How well do first-principles methods describe sulvanite-type Cu3NbS4 (P-43m)?

Highest zone-center phonon (calculated without LO-TO splitting)
- calculated, PBE: 420.2 cm⁻¹
- lab: 440 cm⁻¹ (infrared reflectivity)

Lattice constant a
- calculated, PBE: 5.541 Å
- lab: 5.501 Å (powder XRD)

Volume
- calculated, PET-OMat-S (machine-learned potential): 20.97 Å³/atom
- calculated, r2SCAN+D3(BJ)-ATM: 20.18 Å³/atom
- calculated, PBEsol: 19.97 Å³/atom
- calculated, PET-MAD-S 1.6 (machine-learned potential): 20.78 Å³/atom
- calculated, r2SCAN: 20.64 Å³/atom
- calculated, MACE-MPA-0 (machine-learned potential): 21.35 Å³/atom
- calculated, B3LYP: 22.9 Å³/atom
- calculated, PBE: 21.26 Å³/atom
- calculated, HSE06: 21.53 Å³/atom
- lab: 20.80 Å³/atom (294 K, diffraction)